intermetallic Sr2Ir in Fm-3m / DFT-r2SCAN / reflectance at 589 nm 37.94 % / refractive index at 589 nm 2.004 / extinction coefficient at 589 nm 1.973 / refractive index at 193 nm 1.416 / extinction coefficient at 193 nm 1.713
hafnium palladium silicide (Hf2Pd3Si4) in P-3m1, cell parameters taken from Hf2Ni3Si4 / DFT-r2SCAN / reflectance at 589 nm 41.47 % / refractive index at 589 nm 2.965 / extinction coefficient at 589 nm 2.131 / refractive index at 193 nm 1.671 / extinction coefficient at 193 nm 2.069
γ-Ge3N4 in Fd-3m, -0.8% biaxial strain in the (110) plane / HSE06+BSE / reflectance at 589 nm 19.22 % / refractive index at 589 nm 2.561 [lab value: unstrained Ge3N4 (Fd-3m): refractive index = 2.4 (Brillouin scattering combined with laser ultrasonics)]
hafnium selenide (HfSe3) in P21/m, (001) in-plane biaxial strain of -3% / DFT (LDA) / reflectance at 589 nm 48.11 % / refractive index at 589 nm 1.610 / extinction coefficient at 589 nm 2.366 / refractive index at 193 nm 1.776 / extinction coefficient at 193 nm 2.342
intermetallic Ti4CuRh in P4/mmm / DFT-r2SCAN / reflectance at 589 nm 61.57 % / refractive index at 589 nm 3.631 / extinction coefficient at 589 nm 4.043 / refractive index at 193 nm 1.085 / extinction coefficient at 193 nm 2.419
scandium carbide (Sc2C) in P-3m1 / LAK / reflectance at 589 nm 31.39 % / refractive index at 589 nm 2.854 / extinction coefficient at 589 nm 1.336 / refractive index at 193 nm 1.983 / extinction coefficient at 193 nm 1.763
Au3InSb2 in Cmcm / DFT-r2SCAN / reflectance at 589 nm 78.79 % / refractive index at 589 nm 1.780 / extinction coefficient at 589 nm 5.082 / extinction coefficient at 193 nm 1.833
Hg2 Se1 Te1 in Pmmn / DFT-r2SCAN / reflectance at 589 nm 48.28 % / refractive index at 589 nm 4.305 / extinction coefficient at 589 nm 2.270 / refractive index at 193 nm 1.132 / extinction coefficient at 193 nm 1.439
copper cadmium tin sulfide (Cu2CdSnS4) in Pmm2 / DFT-PBEsol / reflectance at 589 nm 24.03 % / refractive index at 589 nm 2.660 / extinction coefficient at 589 nm 0.781 / refractive index at 193 nm 2.206 / extinction coefficient at 193 nm 1.871
Cu2HgSnTe4 in I-4 / DFT-r2SCAN / reflectance at 589 nm 36.73 % / refractive index at 589 nm 3.414 / extinction coefficient at 589 nm 1.450 / refractive index at 193 nm 1.520 / extinction coefficient at 193 nm 2.118
La2Pt4InPb3 in P-4m2 / TASK (remark: doubtful) / reflectance at 589 nm 56.01 % / extinction coefficient at 589 nm 3.247
intermetallic SrMg2Pd in Cmcm / DFT-PBEsol / reflectance at 589 nm 67.36 % / refractive index at 589 nm 1.398 / extinction coefficient at 589 nm 3.374 / refractive index at 193 nm 0.741 / extinction coefficient at 193 nm 1.070
intermetallic Pt4NiCu5 in P4/mmm, +2% biaxial strain parallel to (001), zero out-of-plane strain / DFT-r2SCAN / reflectance at 589 nm 62.71 % / refractive index at 589 nm 2.183 / extinction coefficient at 589 nm 3.645 / refractive index at 193 nm 1.348 / extinction coefficient at 193 nm 1.597
2H-WTe2 / r²SCAN+rVV10 / reflectance at 589 nm 42.33 % / refractive index at 589 nm 4.426 / extinction coefficient at 589 nm 1.122 / refractive index at 193 nm 1.389 / extinction coefficient at 193 nm 2.109
intermetallic Mn2Ir3Zn in P4/mmm, cell parameters taken from W2Ir3Zn / DFT-PBEsol / reflectance at 589 nm 64.70 % / refractive index at 589 nm 3.240 / extinction coefficient at 589 nm 4.329 / refractive index at 193 nm 1.331 / extinction coefficient at 193 nm 2.119
Zr3Pd3Al2Ga in Amm2 / DFT-r2SCAN / reflectance at 589 nm 58.52 % / refractive index at 589 nm 3.672 / extinction coefficient at 589 nm 3.685 / refractive index at 193 nm 1.371 / extinction coefficient at 193 nm 2.034